{"formula": "antifluorite lithium selenide", "sg": "#225", "expt.": "volume 18.05 Å³/atom (diffraction)", "xc": "PET-OMat-S+D3(BJ) (machine-learned potential)", "volume [A^3/atom]": 16.7}
{"formula": "D019 Ti3Ga", "sg": "P63/mmc", "case": "-1.5% uniaxial strain along [11-20]", "expt.": "unstrained Ti3Ga (P63/mmc): volume 16.54 Å³/atom (diffraction)", "xc": "PET-MAD-S 1.6+D3(BJ) (machine-learned potential)", "volume [A^3/atom]": 15.8}
{"formula": "W3Mo3B2P2", "sg": "#38", "case": "biaxial ε∥ = +2%, (001) plane", "xc": "LDA", "volume [A^3/atom]": 12.7}
{"formula": "CdI2-type MgBr2", "sg": "P-3m1", "expt.": "a = 3.841 Å (CdI2 type), density 3.72 g/cm³ (trigonal)", "xc": "PBE+D3(BJ)", "lattice constant a [Å]": 3.814, "lattice parameter c [Å]": 6.264, "D_calc [g cm⁻³]": 3.874, "mean NN distance [Å]": 2.670, "minimum first-shell distance around Br [Å]": 2.670, "longest center-to-vertex distance in the Br coordination polyhedron [Å]": 2.670}
{"formula": "cubic perovskite BTO", "case": "-1% axial strain in the [001] direction", "xc": "PBEsol+U", "remark": "doubtful", "hole conductivity effective mass (directional harmonic mean) [m_e]": 1.058}
{"formula": "Ti2Ru4PtAl3", "sg": "#160", "case": "+1.5% axial strain in the [0001] direction", "xc": "GGA-PBE", "volume [A^3/atom]": 14.2}
{"formula": "Ta3B2Si", "sg": "#164", "case": "+2.4% axial strain in the [0001] direction", "xc": "GGA-PBEsol", "D(E) averaged from about 0.2 eV below to about 0.2 eV above EF [states/eV per atom]": 0.420}
{"formula": "TiCoGe2", "sg": "#123", "xc": "GGA-PBE", "magnetization M [μ_B/atom]": 0.02}
{"formula": "InAl2N3", "sg": "#156", "case": "under uniaxial strain of +3% in the [11-20] direction, other dimensions fixed", "xc": "GGA-PBE", "mean NN distance [Å]": 1.944, "minimum first-shell distance around Al [Å]": 1.879, "longest center-to-vertex distance in the Al coordination polyhedron [Å]": 2.009}
{"formula": "Hf3Si3N8", "sg": "R3", "xc": "PET-MAD-S 1.6+D3(BJ) (machine-learned potential)", "remark": "without LO-TO splitting", "highest Γ-point phonon frequency [cm-1]": 916}
{"formula": "CsCu3S2", "sg": "#164", "case": "-4.5% axial strain in the [1-100] direction", "xc": "GGA-PBE", "volume [A^3/atom]": 28.3}
{"formula": "ScGaAlN3", "sg": "#107", "xc": "revPBE", "remark": "doubtful", "me* [m_e]": 0.30}
{"formula": "α-PbO2-type titanium dioxide", "case": "biaxial ε∥ = +1.5%, (010) plane", "expt.": "unstrained TiO2 (anatase, I41/amd): hole mass 0.8 m_e", "xc": "GGA-PBE", "hole conductivity effective mass (directional harmonic mean) [m_e]": 1.727, "E_strained − E_unstrained [meV/atom]": 4.911, "mean in-plane stress σ∥ (positive = tensile) [GPa]": 5.236}
{"formula": "MnFe2Ni3", "sg": "#123", "case": "biaxial ε∥ = +0.5%, (001) plane", "xc": "GGA-PBEsol", "volume [A^3/atom]": 10.8}
{"formula": "AuNi3", "sg": "#47", "expt.": "Ni0.75Au0.25 (alloy, Fm-3m): saturation moment per atom 0.32 μB (quenched solid solution, from saturation magnetisation extrapolated to 0 K)", "xc": "GGA-PBEsol", "magnetization M [μ_B/atom]": 0.44}
{"formula": "Li2AuBi", "sg": "#225", "expt.": "Li2AuBi (F-43m): volume 18.38 Å³/atom (diffraction)", "xc": "PET-OMat-S (machine-learned potential)", "volume [A^3/atom]": 18.7}
{"formula": "Fe2PtPd", "sg": "#47", "xc": "GGA-PBE", "magnetization M [μ_B/atom]": 1.65}
{"formula": "KBeMnF6", "sg": "P21/m", "xc": "r²SCAN", "magnetization M [μ_B/atom]": 0.00}
{"formula": "LiCuS", "sg": "#111", "xc": "GGA-PBE", "bulk modulus K [GPa]": 66}
{"formula": "NaLaRu2O6", "sg": "I-42m", "xc": "GGA-PBE", "volume [A^3/atom]": 11.9}
{"formula": "CsGeClI2", "sg": "Pmmm", "xc": "PBEsol0", "theoretical minimum direct band gap [eV]": 3.349}
{"formula": "Pb2HfTiO6", "sg": "#25", "xc": "GGA-PBEsol", "theoretical bandgap [eV]": 2.33}
{"formula": "CoZn2Te3", "sg": "#44", "xc": "MACE-MPA-0 (machine-learned potential)", "volume [A^3/atom]": 28.2}
{"formula": "NaLiGa2Te4", "sg": "#112", "xc": "GGA-PBEsol", "remark": "doubtful", "me* [m_e]": 0.36}
{"formula": "lanthanum yttrium oxide", "sg": "#8", "xc": "GGA-PBEsol", "theoretical minimum direct band gap [eV]": 3.615}
{"formula": "AuSbSn2O6", "sg": "#25", "xc": "GGA-PBE", "me* [m_e]": 0.54}
{"formula": "antimony triselenide", "sg": "#62", "expt.": "electron mass 2.2 m_e", "xc": "PBEsol+D3(BJ)", "remark": "doubtful", "me* [m_e]": 0.17}
{"formula": "As4P3Cl3", "sg": "#7", "case": "biaxial ε∥ = +0.75%, (001) plane", "xc": "PBE+D3(BJ)", "volume [A^3/atom]": 24.1}
{"formula": "In3Au2AlSb6", "sg": "#21", "xc": "SevenNet-0 (machine-learned potential)", "volume [A^3/atom]": 33.6}
{"formula": "CoPd", "sg": "#166", "case": "biaxial ε∥ = +1.5%, (10-10) plane", "xc": "EAM (force field)", "volume [A^3/atom]": 13.4}
{"formula": "zinc silicate-II", "case": "biaxial ε∥ = +0.75%, (001) plane", "xc": "PET-OMat-S (machine-learned potential)", "E_strained − E_unstrained [meV/atom]": 0.562, "mean in-plane stress σ∥ (positive = tensile) [GPa]": 1.034}
{"formula": "BaPbTiSnO6", "sg": "#82", "xc": "GGA-PBEsol", "formation energy [eV atom⁻¹]": -2.37}